formula & space group & system & functional & calculated E$_{g}$^dir [eV] & experimental value \\
\hline
rhombohedral LaSbAl$_{2}$O$_{6}$ & R32, rhombohedral & - & DFT (r2SCAN) & 2.109 & - \\
3C-AlN & - & (110) in-plane biaxial strain of -0.8% & HSE06@PBE & 5.423 & AlN (F-43m): smallest direct gap 5.93 eV (film, spectroscopic ellipsometry) \\
rhombohedral Li$_{2}$BiSbO$_{6}$ & R3, rhombohedral & - & DFT-LDA & 1.740 & - \\
ilmenite-type MgGeO3 & R-3 & - & DFT (PBE) & 4.133 & MgGeO3 (Pbca): optical gap 5.68 eV (polycrystal, 295 K, diffuse reflectance) \\
trigonal ordered In$_{0.5}$Ga$_{0.5}$N & P3m1, trigonal & - & GW (G0W0 from LDA) & 1.013 & In0.5Ga0.5N (alloy, wurtzite, P63mc): band gap 1.75 eV (film, 295 K, optical absorption) \\
BiAl3O6 & R3 & - & DFT-LDA & 2.578 & - \\
tetragonal ordered Sc$_{0.5}$Al$_{0.5}$N & P4/mmm, tetragonal & ε$_{biax}$ = +2% in the (001) plane, all other strains zero & rSCAN & 1.253 & - \\
Ga6AlAs6Sb & Cm & at 2 GPa & DFT (PBEsol) & 0.474 & - \\
In4S5Se & C2 & at 1 GPa & MS2 & 0.695 & - \\
tetragonal ZrS$_{2}$ & P4$_{2}$/nmc, tetragonal & - & DFT (r2SCAN) & 1.253 & - \\
orthorhombic Pb$_{2}$SnS$_{4}$ & Ama2, orthorhombic & - & rSCAN & 2.105 & - \\
chalcopyrite MgSiP$_{2}$ & I-42d, tetragonal & - & HSE06@PBE & 1.935 & band gap 2.34 eV (chalcopyrite, UV-vis-NIR transmittance) \\